DFT results

monoclinic LiSbSe2 (Cm) was studied in DFT-LDA, where its lattice constant a equals 5.617 Å, its lattice parameter b equals 5.614 Å, its unit cell dimension c equals 5.653 Å, its mass density equals 5.341 g/cm³, its avg. NN distance rNN equals 2.618 Å and its conventional unit-cell parameter β equals 90.57 degrees.
Within MACE-MPA-0 (machine-learned potential), monoclinic InGaAl4N6 (indium gallium aluminum nitride) (Cm) is found to have a polycrystalline longitudinal elastic wave velocity vl of 8.201 km s⁻¹, a S-wave velocity of the polycrystalline material of 4.650 km s⁻¹ and a θD from elastic constants of 679.7 K.
The (100) surface of rammelsbergite (NiAs2) (Pnnm) (7.1 Å film) was studied in DFT (PBE), where its vacuum work function equals 4.78 eV.
V_Ga× (site 1 of 3) in monoclinic ordered In0.5Ga0.5N (Cm) (36-atom supercell) was studied in DFT (PBEsol), where its mean radial displacement of the defect's first coordination shell (positive outward) equals 0.281 Å and its maximum host-atom displacement Δr_max equals 0.327 Å.
Within PBE+D3(BJ), Te_I in tetragonal gold(I) iodide (AuI) (P42/ncm) (12.5% Te doping, +3% biaxial strain in the (001) plane) (remark: doubtful: the moment doesn't fit the electron count, so bands are partly filled on this k-mesh) is found to have a total spin magnetic moment of the cell of 0.807 μB and a largest local spin magnetic moment μ_spin of 0.242 μB.
Within AM05, the (100) face of monoclinic intermetallic Fe3Ni2 (C2/m) (11.3 Å thick film) is found to have a magnetic moment of 1.80 μ_B/atom.
Se_i× in trigonal ordered WS0.25Se1.75 (P3m1) (36-atom supercell) was studied in PBE+D3(BJ), where its maximum host-atom displacement Δr_max equals 1.588 Å.
Within DFT (PBEsol), Br_Te (3-fold site) in a sheet of bismuth telluride (Bi2Te3) (16.7% Br substitution) is found to have a z_max − z_min of the atomic positions of 7.210 Å, an average distance from the dopant site to its 3 nearest neighbors of 3.049 Å and a change in the in-plane area per atom of 5.439 %.
Within DFT (PBEsol), the (110) face of cubic calcium chloride (CaCl2) (Fm-3m) (9.4 Å thick film) is found to have a CBM depth below vacuum of 1.74 eV.
Within DFT (PBE), L12 GaFe3 (remark: doubtful: it includes the strain energy of another functional's geometry) is found to have a formation energy from the elements of -0.12 eV/atom.
Within DFT (PBE), Vac_O× (3-fold site) in monoclinic magnesium metavanadate (MgV2O6) (C2/m) (27-atom supercell) is found to have a maximum host-atom displacement Δr_max of 0.278 Å.
Within DFT-LDA, the (001) face of B1 lead telluride (16.1 Å thick film) is found to have a specific surface energy of 0.32 J/m^2.
Experimentally, InGaO3 (β-Ga2O3 type, C2/m) has a band gap of 3.3 eV (approximate). Within DFT (PBEsol), rhombohedral InGaO3 (indium gallium oxide) (R-3) is found to have a theoretical widest gap in the density of states around EF of 1.666 eV and a theoretical energy gap between occupied and unoccupied states of 1.666 eV.
monoclinic ordered Cd0.2Zn0.8O (Cm) was studied in PBE0@PBE, where its theoretical widest gap in the density of states around EF equals 2.640 eV and its theoretical energy gap between occupied and unoccupied states equals 2.640 eV.
Within DFT-LDA, the (11-20) face of rhombohedral ordered HgS0.5Te0.5 (R3m) (4.4 Å thick film) is found to have a CBM depth below vacuum of 3.98 eV.
Within DFT (PBEsol), the (10-10) face of hexagonal hafnium monosilicide (HfSi) (P63/mmc) (6.5 Å thick film) (remark: doubtful: it includes the strain energy of another functional's geometry) is found to have a specific surface energy of 1.50 J/m^2.
Within rev-vdW-DF2, an isolated sheet of monoclinic ordered Hf0.5Ti0.5SeTe (Pm) (1L) is found to have an average DOS within approximately ±0.2 eV of the Fermi level of 0.325 states/eV per atom.
Within DFT (PBEsol), orthorhombic ordered Hf0.75Ti0.25O2 (Immm) is found to have a static εr of 50.1.
Within SevenNet-0 (machine-learned potential), a neutral P-on-In antisite (next to 6 P) in In4P3As (R-3m) (32-atom cell, from the pure elements) is found to have an energy of formation of 0.44 eV.
Sn3Ge6SeS5Te3 (P31m) was studied in DFT (PBE), where its average electron effective mass equals 0.32 m0.
Within PBE+U, orthorhombic TiHfPbSrO6 (Pmmm) is found to have an average electron effective mass of 0.71 m0.
Within MACE-MPA-0 (machine-learned potential), the (010) surface of NaBiS2 (Fdd2) (8.8 Å film) is found to have a specific surface energy of 0.27 J/m^2.
Within DFT (r2SCAN), S_C (site 1 of 2) in epsilon-ditungsten carbide (site fraction 1/9) is found to have a lattice constant a of 5.348 Å, a unit cell dimension c of 4.693 Å, an average distance from the dopant site to its 6 nearest neighbors of 2.360 Å and a per-atom volume change ΔV/V0 of 3.125 %.
V_Sb× (site 3 of 4) in triclinic ordered Sb2Se0.5Te2.5 (P1) (pure-element reservoirs, 30-atom supercell) was studied in DFT-LDA (remark: doubtful: it includes the strain energy of another functional's geometry), where its energy of formation equals 1.53 eV.
Within DFT (PBEsol), H_O in beta-cristobalite silica (I-42d) (site fraction 1/16) is found to have a total spin magnetic moment of the cell of 1.001 μB and a largest local spin magnetic moment μ_spin of 0.189 μB.
A slab model of the (100) surface of Ba2PdO3 (barium palladium oxide) (thickness ≈ 10 Å, Ca substituted for the outermost Ba) was studied in DFT (r2SCAN), where its vacuum work function equals 3.37 eV.
Within DFT-LDA, the (100) face of orthorhombic titanium orthosilicate (TiSiO4) (Cmmm) (12.5 Å thick film) is found to have a CBM depth below vacuum of 6.79 eV.
The (010) surface of MgLa6In (Cm) (3.8 Å film) was studied in DFT (PBE), where its vacuum work function equals 2.91 eV.
Within SCAN, the (11-20) face of rhombohedral ordered AlAs0.5Sb0.5 (R3m) (10.5 Å thick film) is found to have a theoretical electronic band gap of 0.66 eV.
The (010) face of alpha-HAlO2 (5.7 Å thick film) was studied in DFT (PBE), where its CBM depth below vacuum equals 2.85 eV.
Within LAK, orthorhombic VNbO4 (vanadium niobium oxide) (Imm2) (remark: doubtful: it includes the strain energy of another functional's geometry) is found to have a formation energy from the elements of -2.84 eV/atom.
In the lab, TaSe2 (P63/mmc) shows a work function of 5.5 eV (film, 4 layers, in-situ ultraviolet photoemission). Within r2SCAN+rVV10, an isolated sheet of hexagonal tantalum diselenide (TaSe2) (P63/mmc) (1L) is found to have a vacuum work function of 5.53 eV.